Q: What does PBEsol give for Ti3Nb2N5 (Immm)?
A: The DOS near E$_{F}$ (about ±0.2 eV) is 0.443 states/eV per atom.

Q: What does PBE give for Ca3SiGe5 (R3) (-2.4% biaxial strain in the (0001) plane)?
A: The DOS near E$_{F}$ (about ±0.2 eV) is 0.100 states/eV per atom, the strain energy E$_{s}$ is 11.06 meV atom⁻¹ and the average in-plane normal stress (+ tensile, − compressive) is -3.233 GPa.

Q: What does LDA give for orthorhombic germanium monosulfide (No. 62)?
A: The CBM effective mass is 0.19 m₀.

Task: estimate the PBE result for Fe$_{2}$AlB$_{2}$ MAB phase.
Answer: cell volume per atom 9.2 Å³/atom
In the lab, Fe2AlB2 (Cmmm) shows a volume of 9.28 Å³/atom (diffraction).

Task: estimate the PBE result for As4Ga3AlN8 (P-4).
Answer: DOS near E$_{F}$ (about ±0.4 eV) 0.082 states/eV per atom

Q: What does LDA give for Al$_{3}$Sb$_{2}$Bi (No. 119)?
A: The CBM effective mass is 0.06 m₀.

Task: estimate the PBEsol result for magnesium titanate (No. 140).
Answer: cell volume per atom 10.3 Å³/atom
When MgTiO3 (R-3) is measured, the volume is 10.25 Å³/atom (diffraction).

Task: estimate the PBE result for RuNi$_{3}$Si$_{2}$ (No. 164).
Answer: cell volume per atom 11.6 Å³/atom

Q: What does PBE give for Ga$_{3}$PAs$_{2}$ (No. 186) (+1.6% (10$\bar{1}$0) biaxial strain)?
A: The strain energy E$_{s}$ is 5.263 meV atom⁻¹ and the average in-plane normal stress (+ tensile, − compressive) is 2.242 GPa.

Q: What does PBEsol give for TiNbRu$_{4}$IrAl$_{3}$ (No. 38) (-0.75% (100) biaxial strain)?
A: The strain energy E$_{s}$ is 2.242 meV atom⁻¹ and the average in-plane normal stress (+ tensile, − compressive) is -3.001 GPa.

Task: estimate the r²SCAN result for Pb$_{2}$HfTiO$_{6}$ (No. 123).
Answer: a-axis length 4.055 angstrom, lattice parameter c 8.022 angstrom, crystallographic density D$_{x}$ 9.274 g cm⁻³ and ⟨d$_{NN}$⟩ 2.144 angstrom

Task: estimate the PBE0@PBE result for anatase-type SnO2 (I41/amd) (+3% uniaxial strain along [001]).
Answer: calculated bandgap 4.09 eV
In experiments on unstrained SnO2 (P42/mnm), the band gap is 3.64 eV.

Task: estimate the PBEsol result for a two-dimensional crystal of MoSSe (remark: doubtful).
Answer: electron affinity (EA) 4.28 eV

Q: What does PBE give for MgAl2HfO6 (R32)?
A: The crystallographic density D$_{x}$ is 6.093 g cm⁻³, the ⟨d$_{NN}$⟩ is 1.921 angstrom, the a-axis length is 5.140 angstrom, the lattice parameter c is 12.60 angstrom and the avg. NN distance at the Hf site (3 neighbors) is 2.000 angstrom.

Task: estimate the PBE result for rutile tungsten dioxide (No. 136).
Answer: formation enthalpy -1.85 eV per atom
As measured, WO2 (P21/c) has a formation enthalpy of -562.8 kJ/mol.

Task: estimate the SevenNet-0 (machine-learned potential) result for In2GaBAs4 (Pm).
Answer: K$_{0}$ 54 GPa